orthorhombic LaYO3 [Pnma], at 3 GPa by r2SCAN+D3(BJ)-ATM -> lowest optical phonon at the zone centre (negative if imaginary) 72.06 cm⁻¹, mean electronic relative permittivity 4.268, long-wavelength refractive index (mean over directions) 2.066
ordered In0.5Ga2.5BP4 [R3m, rhombohedral] by MACE-MPA-0 (machine-learned potential) -> energy of formation -0.16 eV per atom
Sn3Ba2O8 [C2/m, monoclinic] by HISS -> mean electron mass 0.38 electron masses
Ca2V2O7 [P-1], +3% uniaxial strain along [010], other dimensions held by PBEsol -> energy relative to the unstrained cell 4.752 meV/atom, uniaxial stress, positive in tension 3.805 GPa
ordered AlP0.5As0.25Sb0.25 [P-42m, tetragonal] by LDA -> hole mass (harmonic mean over directions) 0.254 m_e
GaPtNiCa2 [Imm2, orthorhombic] by r²SCAN -> volume 20.1 Å³ per atom
Al5NP3Sb [Cm, monoclinic] by PBEsol -> calculated band gap 0.00 eV
MnIn2 [P4/mmm] by r²SCAN -> volume 22.7 Å³ per atom
In4N2PAs [Pmm2] by r²SCAN -> lattice constant a 3.890 Å, lattice constant b 7.799 Å, lattice constant c 5.473 Å, density 5.932 g/cm³, mean distance to the nearest neighbour 2.317 Å
Cd7S2Se2Te3 [R3m, rhombohedral] by r²SCAN (remark: without LO-TO splitting) -> top optical phonon 281 cm⁻¹
AlZn2Y3 [P4/mmm, tetragonal] by SevenNet-0 (machine-learned potential) (remark: without LO-TO splitting) -> top optical phonon 210 cm⁻¹
Mg3Sr3CaBa5 [Cmm2, orthorhombic] by PET-MAD-S 1.6 (machine-learned potential) -> transverse speed of sound in a polycrystal 1.616 km/s, elastic Debye temperature 144.8 K
CaBiAlO4 [C2/m] by r2SCAN-L (remark: doubtful) -> hole mass (harmonic mean over directions) 3.983 m_e
ordered Sn0.125Ge0.125Si0.75 [Pm, monoclinic] by PET-MAD-S 1.6 (machine-learned potential) -> highest zone-centre vibration of the computed cell 497.1 cm⁻¹, energy of mixing from SnSi3 and GeSi3 in the P2/m structure 2.419 meV/atom
ordered Si0.5Ge0.125Sn0.375 [P2, monoclinic], -1.2% uniaxial strain along [001] by SOGGA -> density of states within about 0.2 eV of the Fermi level 0.050 states/eV per atom, energy relative to the unstrained cell 0.833 meV/atom, uniaxial stress, positive in tension -0.844 GPa
GeTiO4 [Cmmm, orthorhombic] by r²SCAN (remark: doubtful: two programs disagree under PBEsol) -> lowest optical phonon at the zone centre (negative if imaginary) 118.7 cm⁻¹, mean lattice thermal conductivity at 300 K 20.30 W/(m K), mean lattice thermal conductivity at 300 K with a single isotope of each element 20.64 W/(m K)
Pd3In [Pm-3m], +0.8% uniaxial strain along [110] by PBEsol -> lowest optical phonon at the zone centre (negative if imaginary) 121.8 cm⁻¹
Mg2SrTeO6 [R-3, rhombohedral] by PBEsol (remark: doubtful: two programs disagree under PBEsol) -> birefringence (extraordinary less ordinary index) 0.065
PbHgSe2 [P-4m2, tetragonal], +3% biaxial strain in the (110) plane, other dimensions held by PET-OMat-S (machine-learned potential) -> energy relative to the unstrained cell 13.68 meV/atom, mean in-plane stress, positive in tension 1.913 GPa
TaMg2N3 [C2/m, monoclinic] by PBEsol -> volume 10.3 Å³ per atom
cubic diamond (C), -2.4% biaxial strain in the (110) plane by CAM-B3LYP -> volume 5.4 Å³ per atom [experimental value: unstrained C (Fd-3m): volume = 5.67 Å³/atom (293 K, diffraction)]
ordered Ga0.5Al0.5N [R-3m, rhombohedral], at 4.5 GPa by r²SCAN -> volume 8.7 Å³ per atom
Bi2WO6 [Aea2], at 4 GPa by r²SCAN (remark: doubtful: two programs disagree under PBEsol) -> calculated smallest direct gap 2.229 eV
Ga3InCo2Fe [C2/m, monoclinic] by PBEsol (remark: doubtful) -> energy of formation -0.12 eV per atom
ZrSSe [Pnma, orthorhombic] by r²SCAN (remark: without LO-TO splitting) -> top optical phonon 307 cm⁻¹
AuAgTe2 [P3m1, trigonal] by PBEsol -> lowest optical phonon at the zone centre (negative if imaginary) 29.87 cm⁻¹, resistivity from phonons at 300 K (in the basal plane) 55.01 μΩ cm, resistivity from phonons at 300 K (along c) 68.67 μΩ cm, electron-phonon coupling constant λ 1.064, electrons' mean free path at 300 K 2.503 nm
Ba4Te3O [Pm-3m] by PBEsol -> mean electron mass 0.36 electron masses
Sc4AuIn3 [P4/mmm] by HSE06 -> density of states within about 0.2 eV of the Fermi level 0.501 states/eV per atom
ordered Mg0.25Cd0.75S0.75Se0.25 [P3m1, trigonal] by optB88-vdW -> lowest optical phonon at the zone centre (negative if imaginary) 35.03 cm⁻¹
Pb2FeMnLa [I-4m2, tetragonal] by HSE03 (remark: not the ground state) -> net moment 1.46 μB per atom
FePt2Ni2 [C2/m] by HISS -> volume 13.4 Å³ per atom
Sn3TeS2Se3 [P3m1, trigonal] by rVV10 -> elastic constant C33 32.41 GPa, elastic constant C44 8.38 GPa, Poisson's ratio (Hill average) 0.309